With GFN1-xTB (tight binding), we obtain for ordered W$_{0.5}$Mo$_{0.5}$S$_2$ (No. 187) (+2% [11$\bar{2}$0] uniaxial strain, lateral dimensions fixed) (remark: doubtful: it relaxed to a cell whose proportions differ from the given one's by over 8%) a reciprocal of the direction-averaged inverse hole effective mass of 0.708 m0, an elastic strain energy of 3.628 meV/atom and a uniaxial tensile stress (negative in compression) of 3.284 GPa.
Calculations on ordered Sn$_{0.5}$Si$_{0.5}$O$_2$ (No. 113) with r2SCAN yield a shear modulus (VRH average) of 141.4 GPa, a polycrystalline Young's modulus (Hill) of 355.7 GPa, a single-crystal elastic constant C11 of 324.6 GPa, a single-crystal elastic constant C12 of 176.3 GPa, a single-crystal elastic constant C13 of 169.0 GPa and a single-crystal elastic constant C33 of 594.1 GPa.
Calculations on ordered W$_{0.5}$Mo$_{0.5}$Se$_{0.25}$Te$_{1.75}$ (No. 156) with rev-vdW-DF2 yield a reciprocal of the direction-averaged inverse hole effective mass of 1.308 m0.
With PBE+D4, we obtain for rock-salt lithium fluoride a calculated bandgap of 8.89 eV. Measurements on it find a band gap of 13.6 eV (direct, at zone centre).
Calculations on ordered Hf$_{0.75}$Zr$_{0.25}$Se$_2$ (No. 111) with SevenNet-l3i5 (machine-learned potential) yield a lowest zone-centre optic mode frequency (negative when imaginary) of -30.40 cm⁻¹.
With PET-MAD-S 1.6+D3(BJ) (machine-learned potential), we obtain for tungsten disulfide (WS$_2$) (No. 194) (biaxially strained by +2.4% in the (0001) plane, cell otherwise fixed) (remark: without LO-TO splitting) a highest Γ-point phonon frequency of 422 cm⁻¹. Measurements on WS2 (P63/mmc) find a highest zone-centre phonon of 438 cm⁻¹ (at 300 K, by infrared reflectance, on a pressed pellet).
Calculations on Mg$_7$SiN$_6$ (No. 72) ((001) in-plane biaxial strain of -1.6%) with PBE yield a lattice parameter a of 5.402 Å, a unit cell dimension b of 10.11 Å, a lattice parameter c of 11.68 Å, a volumetric mass density of 2.938 g/cc, a ⟨d$_{NN}$⟩ of 1.973 Å and a minimum distance from N to its nearest neighbors of 1.757 Å.
With LDA, we obtain for a two-dimensional crystal of MoReTe$_4$ a work function of 4.62 eV.
With PBEsol, we obtain for LaSc3O6 (P3m1) a conduction-band effective mass of 1.24 m0.
With PBE+U, we obtain for CdNi3Zn4O8 (P3m1) an enthalpy of formation of -1.43 eV per atom.
With PET-MAD-S 1.6 (machine-learned potential), we obtain for HfWN (Cm) a compression modulus of 264 GPa.
Calculations on NbBSi$_2$ (No. 160) (at the lattice parameters of NbBGe$_2$) with PBEsol yield a near-Fermi-level density of states (DOS, window half-width ≈ 0.2 eV) of 0.375 states/eV per atom and an average v$_F$ of 5.640 10⁵ m/s.
Calculations on SnMo$_2$TiS$_8$ (No. 12) with PET-OMat-S (machine-learned potential) yield a shear modulus (VRH average) of 25.23 GPa, a polycrystalline Young's modulus (Hill) of 62.27 GPa, a ν (Hill average) of 0.234, a polycrystalline longitudinal elastic wave velocity v$_l$ of 4.241 km s⁻¹, a speed of sound (shear waves, polycrystal) of 2.500 km s⁻¹ and an elastic Debye temperature θ$_D$ of 298.6 K.
Calculations on ordered Zr$_{0.5}$Ti$_{0.5}$MoSi$_2$ (No. 25) (under uniaxial strain of +2% in the [001] direction) with LAK yield a near-Fermi-level density of states (DOS, window half-width ≈ 0.2 eV) of 0.535 states/eV per atom.
With GFN1-xTB (tight binding), we obtain for ordered AlAs$_{0.75}$Sb$_{0.25}$ (No. 38) an atomic volume of 22.6 Å³ per atom.
With PW91, we obtain for Cr$_2$VHf$_4$N$_7$ (No. 12) a net spin moment of 0.53 μB per atom.